B20 PtGa by a Pourbaix diagram (r²SCAN, with tabulated energies of ions and oxides) => share of its atoms other than O and H that dissolve or leave as gas at pH 1 and 0.8 V 50 %, volume of the solids with oxygen that it turns into at pH 1 and 0.8 V, over its own 0.0, driving force to decompose in water at pH 1 and 0.8 V 1.44 eV per atom